Crystal & Space group & Case & Theory & Result & experimental value \\
\hline
VW4Pb & P4/nmm & - & DFT-r2SCAN & heat of formation 0.08 eV/atom & - \\
monoclinic Pt5Cd2AlSi7 & C2/c, #15 & - & DFT-r2SCAN & compression modulus 145 GPa & - \\
HfNi4Si2 & P42/mnm & - & DFT-r2SCAN & compression modulus 205 GPa & - \\
orthorhombic palladium(II) chloride & Pnnm, #58 & - & DFT-HSE06 & atomic volume 31.8 Å³ per atom & - \\
rhombohedral thallium antimony sulfide & R-3, #148 & - & DFT-r2SCAN & atomic volume 28.9 Å³ per atom & TlSbS2 (P-1): volume 26.66 Å³/atom (diffraction) \\
orthorhombic Fe2NiSi3 & P212121, #19 & spin-restricted & DFT-r2SCAN & heat of formation -0.35 eV/atom & - \\
triclinic Co3Ni2Pt & P-1, #2 & - & DFT-r2SCAN & magnetization M 1.25 μ_B/atom & - \\
cubic Cu3S4 & Fd-3m, #227 & - & DFT-r2SCAN & ρ 4.61 g/cc; E_compound − E_competing phases 154 meV atom⁻¹; cohesive energy per atom 3.45 eV/atom; DOS at the Fermi level 0.87 per eV per atom & - \\
orthorhombic CsTaWO6 & Imma, #74 & - & DFT-r2SCAN & ρ 7.03 g/cc; cohesive energy per atom 6.46 eV/atom & - \\
triclinic Ba7Ir2O13 & P-1, #2 & - & DFT-r2SCAN & magnetic energy difference ΔE = E_other − EFM (lowest-energy other order) -24 meV per magnetic atom & - \\
monoclinic potassium digermanate & P21/c, #14 & - & DFT-r2SCAN & heat of formation -1.90 eV/atom & - \\
Cr4Mo2O9 & P-3c1 & - & r²SCAN+U & magnetization M 0.00 μ_B/atom & - \\